crystal & symmetry & system & method & remark & result & expt. \\
\hline
Mg2Si & Fm-3m & +2% biaxial strain in the (111) plane & PBEsol+D3(BJ) & - & volume 21.4 Å³ per atom & unstrained Mg2Si (Fm-3m): volume 21.34 Å³/atom (diffraction) \\
Ca5Se4Te & I4/m, #87 & - & PET-OMAD-S+D3(BJ) (machine-learned potential) & - & volume 25.2 Å³ per atom & - \\
Ru2YP2 & I4/mmm, #139 & [100]–[001] shear strain: +2.25% & r2SCAN & without LO-TO splitting & top optical phonon 415 cm⁻¹ & - \\
NbHf3C4 & Cmmm, #65 & - & MACE-MPA-0 (machine-learned potential) & - & shear modulus (Hill average) 201.1 GPa; Young's modulus (Hill average) 491.8 GPa; Poisson's ratio (Hill average) 0.223; longitudinal speed of sound in a polycrystal 7.008 km/s; transverse speed of sound in a polycrystal 4.186 km/s; elastic Debye temperature 598.6 K & - \\
Bi3AsS2Se4 & Cm, #8 & - & r2SCAN+SOC & doubtful: the gap is so narrow that the bands may be inverted & hole mass (harmonic mean over directions) 0.304 m_e & - \\
MgPbAsP & I212121 & - & LDA & - & calculated band gap 0.32 eV & - \\
SnAlCuSe4 & I-4, #82 & - & r2SCAN & without LO-TO splitting & top optical phonon 348 cm⁻¹ & - \\
Nb3TiC2Sn2 & P3m1 & - & r2SCAN & - & lattice constant a 3.245 Å; lattice constant c 13.76 Å; density 7.785 g/cm³; mean distance to the nearest neighbour 2.378 Å & - \\
Cd2MgS3 & P3m1, #156 & - & HISS & - & calculated band gap 3.00 eV & - \\
TiZrS2Se2 & P3m1, #156 & - & rVV10 & doubtful: the gap is so narrow that the bands may be crossed or inverted & calculated band gap 0.13 eV & - \\
AgLu3O6 & P-1, #2 & - & HSE06 & - & energy of formation -2.73 eV per atom & - \\
Tl2LiNa2Br5 & C2/m, #12 & - & PBEsol & - & mean electron mass 0.62 electron masses & - \\
Zn2Ni2NbTi & P-3m1, #164 & - & SevenNet-0 (machine-learned potential) & - & bulk modulus 157 GPa & - \\
MgSc2GeO6 & R3 & - & PBEsol & - & static permittivity 15.5 & - \\
Ni3Ta & Pm-3m, #221 & - & OFR2 & - & volume 12.0 Å³ per atom & Ni3Ta (Pmmn): volume 12.22 Å³/atom (diffraction) \\
AgPd3Hf2 & P4mm, #99 & - & LDA & - & volume 16.4 Å³ per atom & - \\
scheelite lutetium orthovanadate & - & - & DD-RSH-CAM+SOC & - & calculated smallest direct gap 5.534 eV & LuVO4 (I41/amd): band gap 3.79 eV (normal-incidence reflectance maximum) \\
TlNO3 & R3m & - & SevenNet-0 (machine-learned potential) & without LO-TO splitting & top optical phonon 1279 cm⁻¹ & - \\
CsClF6 & R-3m, #166 & +2% uniaxial deformation along [11-20] & LDA & - & calculated band gap 3.09 eV & - \\
Hg4ZnSe2Te3 & Imm2 & +4.5% shear strain between [001] and [010] & r2SCAN & - & lowest optical phonon at the zone centre (negative if imaginary) 10.69 cm⁻¹ & - \\
SnPb2MgS4 & P2/m, #10 & - & r2SCAN+rVV10 & - & volume 23.5 Å³ per atom & - \\
AlCsC2S2O4 & P-1, #2 & - & HSE06 & - & mean distance from S to its nearest neighbour 1.758 Å & - \\
NbZrSiC & P63mc, #186 & - & r2SCAN-L & - & volume 15.0 Å³ per atom & - \\
Pd7Zn & Fm-3m & on the lattice of Au7Zn & LDA & - & density of states within about 0.2 eV of the Fermi level 1.819 states/eV per atom & - \\
Ta6C5 & C2/m & +2% biaxial strain in the (001) plane, other dimensions held & r2SCAN & - & density of states within about 0.4 eV of the Fermi level 0.322 states/eV per atom; energy relative to the unstrained cell 18.85 meV/atom; mean in-plane stress, positive in tension 11.95 GPa & - \\
Sn4AsI5 & C2/m, #12 & - & r2SCAN & without LO-TO splitting & top optical phonon 148 cm⁻¹ & - \\
PdMoHf4 & P4/mmm, #123 & - & MACE-MPA-0 (machine-learned potential) & - & lowest optical phonon at the zone centre (negative if imaginary) 48.04 cm⁻¹ & - \\
YNa2SbSe4 & P2/m, #10 & - & TASK & - & calculated smallest direct gap 2.271 eV & - \\
Hf2ZrS4Te2 & P3m1 & - & HSE06+D3(BJ) & - & elastic constant C33 57.21 GPa; elastic constant C44 16.95 GPa; Poisson's ratio (Hill average) 0.211 & - \\
GaV6Ti & Amm2, #38 & - & PBEsol & - & elastic Debye temperature 368.1 K & - \\
rubidium ozonide & P21, #4 & - & LDA & - & lowest optical phonon at the zone centre (negative if imaginary) -38.83 cm⁻¹ & - \\
GaY3O6 & Cmc21, #36 & - & DD-r2SCANH+SOC & - & calculated smallest direct gap 6.787 eV & band gap 5.49 eV (powder, UV-visible absorption) \\